{"compound": "cubic strontium fluoride", "system": "biaxial ε_∥ = +1%, (110) plane", "method": "PBE+D3(BJ)+SOC", "frequency of the lowest Γ-point optical mode (negative values denote imaginary frequencies) [1/cm]": 215.9}
{"compound": "ordered Sn₀.₅Si₀.₅O₂", "space_group": "F4̄3m, cubic", "system": "under an applied pressure of 5 GPa", "method": "DFT (r2SCAN)", "frequency of the lowest Γ-point optical mode (negative values denote imaginary frequencies) [1/cm]": -167.0}
{"compound": "ordered Cd₀.₅Zn₀.₅Se", "space_group": "P4̄m2, tetragonal", "method": "PBE+D4+SOC", "frequency of the lowest Γ-point optical mode (negative values denote imaginary frequencies) [1/cm]": 48.31}
{"compound": "Ge₂Si", "space_group": "I4̄m2, tetragonal", "method": "GFN1-xTB (tight binding)", "frequency of the lowest Γ-point optical mode (negative values denote imaginary frequencies) [1/cm]": 68.76}
{"compound": "zinc-blende aluminum arsenide", "space_group": "F4̄3m, cubic", "system": "-3% equibiaxial strain in (001), other strain components zero", "method": "DFT-PBE", "frequency of the lowest Γ-point optical mode (negative values denote imaginary frequencies) [1/cm]": 369.7}
{"compound": "wurtzite AlP", "space_group": "P63mc", "system": "+3% uniaxial strain along [1-100], other dimensions held", "method": "DFT-PBE", "frequency of the lowest Γ-point optical mode (negative values denote imaginary frequencies) [1/cm]": 106.9, "mean clamped-ion dielectric constant": 8.238, "lab value": "unstrained AlP (F-43m): electronic permittivity = 7.54"}
{"compound": "HfPt₂NiSi₄", "space_group": "Pm, monoclinic", "method": "PET-OMat-S (machine-learned potential)", "frequency of the lowest Γ-point optical mode (negative values denote imaginary frequencies) [1/cm]": 75.45}
{"compound": "γ-GaSe", "space_group": "R3m", "method": "vdW-DF-cx", "frequency of the lowest Γ-point optical mode (negative values denote imaginary frequencies) [1/cm]": 57.23}
{"compound": "WGe₂ (tungsten digermanide)", "space_group": "I4/mmm, tetragonal", "system": "under an applied pressure of 1.5 GPa", "method": "DFT-PBEsol", "frequency of the lowest Γ-point optical mode (negative values denote imaginary frequencies) [1/cm]": 173.8}
{"compound": "Sb₂SeTe₂", "system": "ultrathin sheet, both in-plane lattice constants changed by +3%", "method": "PET-OMat-S (machine-learned potential)", "frequency of the lowest Γ-point optical mode (negative values denote imaginary frequencies) [1/cm]": 45.18}
{"compound": "ordered Hf₀.₅Ti₀.₅S₂", "space_group": "P3̄m1, trigonal", "system": "uniaxial strain ∥ [0001]: +2.4%", "method": "r2SCAN+rVV10", "frequency of the lowest Γ-point optical mode (negative values denote imaginary frequencies) [1/cm]": 26.94}
{"compound": "ordered Ge₀.₇₅Sn₀.₂₅", "space_group": "P3̄m1, trigonal", "system": "biaxial ε_∥ = -0.8%, (0001) plane", "method": "SevenNet-l3i5 (machine-learned potential)", "frequency of the lowest Γ-point optical mode (negative values denote imaginary frequencies) [1/cm]": 33.50}
{"compound": "LaMoGe₃", "space_group": "P6₃/mmc, hexagonal", "method": "MACE-MPA-0 (machine-learned potential)", "frequency of the lowest Γ-point optical mode (negative values denote imaginary frequencies) [1/cm]": 61.02}
{"compound": "YCl₃ (yttrium(III) chloride)", "system": "ultrathin sheet, both in-plane lattice constants changed by +1.5%", "method": "PET-OMAD-S (machine-learned potential)", "frequency of the lowest Γ-point optical mode (negative values denote imaginary frequencies) [1/cm]": 46.67}
{"compound": "TiZrCN", "space_group": "P4/mmm, tetragonal", "system": "uniaxial strain ∥ [100]: +1.5%", "method": "DFT (r2SCAN)", "frequency of the lowest Γ-point optical mode (negative values denote imaginary frequencies) [1/cm]": 218.7}
{"compound": "In2PAs", "space_group": "P-4m2", "method": "optB88-vdW", "frequency of the lowest Γ-point optical mode (negative values denote imaginary frequencies) [1/cm]": 53.38}
{"compound": "RhNi2Cu", "space_group": "Cmmm", "method": "MACE-MPA-0 (machine-learned potential)", "frequency of the lowest Γ-point optical mode (negative values denote imaginary frequencies) [1/cm]": 93.16}
{"compound": "Se (selenium)", "space_group": "P3₁21, trigonal", "method": "DFT-PBE", "remark": "doubtful: it relaxed to a cell whose proportions differ from the given one's by over 8%", "frequency of the lowest Γ-point optical mode (negative values denote imaginary frequencies) [1/cm]": 95.63}
{"compound": "Zr2SiGe", "space_group": "Pmmm", "method": "DFT (LDA)", "frequency of the lowest Γ-point optical mode (negative values denote imaginary frequencies) [1/cm]": 87.05}
{"compound": "PtPb₃Se₃Te", "space_group": "P4/mmm, tetragonal", "method": "PET-MAD-S 1.6 (machine-learned potential)", "frequency of the lowest Γ-point optical mode (negative values denote imaginary frequencies) [1/cm]": -96.99}
{"compound": "HfSnO₄", "space_group": "Cmmm, orthorhombic", "system": "sheared by +1.5% between the [010] and [001] axes", "method": "PET-OMat-S (machine-learned potential)", "frequency of the lowest Γ-point optical mode (negative values denote imaginary frequencies) [1/cm]": 70.03}
{"compound": "ordered AlAs₀.₅Sb₀.₅", "space_group": "R3m, rhombohedral", "system": "+1.5% equibiaxial strain in (0001), other strain components zero", "method": "DFT (LDA)", "frequency of the lowest Γ-point optical mode (negative values denote imaginary frequencies) [1/cm]": 58.69}
{"compound": "PtPdFe₂", "space_group": "P4mm, tetragonal", "method": "PET-OMat-S (machine-learned potential)", "frequency of the lowest Γ-point optical mode (negative values denote imaginary frequencies) [1/cm]": 80.73}
{"compound": "HfRe₂", "space_group": "P6₃/mmc, hexagonal", "system": "biaxial ε_∥ = +0.75%, (0001) plane", "method": "DFT (r2SCAN)", "frequency of the lowest Γ-point optical mode (negative values denote imaginary frequencies) [1/cm]": 71.40}
{"compound": "Fe₃Co₂Pd₂", "space_group": "R3m, rhombohedral", "method": "SevenNet-0 (machine-learned potential)", "frequency of the lowest Γ-point optical mode (negative values denote imaginary frequencies) [1/cm]": -73.36}
{"compound": "CaCl₂ (calcium chloride)", "space_group": "Fm3̄m, cubic", "system": "sheared by +1.12% between the [110] and [001] axes", "method": "DFT-PBEsol", "frequency of the lowest Γ-point optical mode (negative values denote imaginary frequencies) [1/cm]": 155.1, "mean clamped-ion dielectric constant": 3.223}
{"compound": "MgCdZn₄O₆", "space_group": "Cm, monoclinic", "method": "MACE-MPA-0 (machine-learned potential)", "frequency of the lowest Γ-point optical mode (negative values denote imaginary frequencies) [1/cm]": 58.53}
{"compound": "SnSi₂Ge₃", "space_group": "Imm2, orthorhombic", "system": "uniaxial strain ∥ [010]: -3%", "method": "SevenNet-l3i5 (machine-learned potential)", "frequency of the lowest Γ-point optical mode (negative values denote imaginary frequencies) [1/cm]": 74.15}
{"compound": "ordered Ge₀.₂₅Si₀.₇₅", "space_group": "P4̄m2, tetragonal", "system": "biaxial ε_∥ = +3%, (100) plane", "method": "DFT-PBEsol", "frequency of the lowest Γ-point optical mode (negative values denote imaginary frequencies) [1/cm]": 123.1}
{"compound": "hexagonal close-packed ruthenium metal", "system": "biaxial ε_∥ = -2.4%, (112̄0) plane", "method": "GFN1-xTB (tight binding)", "frequency of the lowest Γ-point optical mode (negative values denote imaginary frequencies) [1/cm]": 172.4}
{"compound": "Au2CdSiSe4", "space_group": "I-4", "method": "PET-MAD-S 1.6 (machine-learned potential)", "frequency of the lowest Γ-point optical mode (negative values denote imaginary frequencies) [1/cm]": -37.94}
{"compound": "Sc₂YN₃", "space_group": "Immm, orthorhombic", "method": "DFT-PBEsol", "remark": "doubtful", "frequency of the lowest Γ-point optical mode (negative values denote imaginary frequencies) [1/cm]": 134.7}